{"compound": "rhombohedral NaAgClBr", "space_group": "R3m", "method": "RPBE", "volume [Å³ per atom]": 26}
{"compound": "monoclinic Mg5CdO6", "space_group": "C2/m", "system": "-0.75% (001) biaxial strain", "method": "DFT (PBEsol)", "volume [Å³ per atom]": 10}
{"compound": "trigonal AlNb2AsS4", "space_group": "P-3m1", "method": "DFT (PBE)", "volume [Å³ per atom]": 19}
{"compound": "tetragonal Ba2NbZrO6", "space_group": "P4/mmm", "system": "-4.5% (100) biaxial strain", "method": "DFT (PBEsol)", "volume [Å³ per atom]": 13}
{"compound": "face-centered cubic Ta", "measured": "Ta (P-421m): volume 18.41 Å³/atom (diffraction)", "method": "EAM (force field)", "volume [Å³ per atom]": 18}
{"compound": "In2GaPAs2", "space_group": "P3m1", "system": "+2% uniaxial strain along [0001]", "method": "DFT (PBEsol)", "volume [Å³ per atom]": 26}
{"compound": "trigonal ZnCdSeTe", "space_group": "P3m1", "method": "PET-MAD-S 1.6 (machine-learned potential)", "volume [Å³ per atom]": 29}
{"compound": "trigonal LaLuY2O6", "space_group": "P3m1", "system": "-0.75% (0001) biaxial strain", "method": "MACE-MPA-0 (machine-learned potential)", "volume [Å³ per atom]": 14}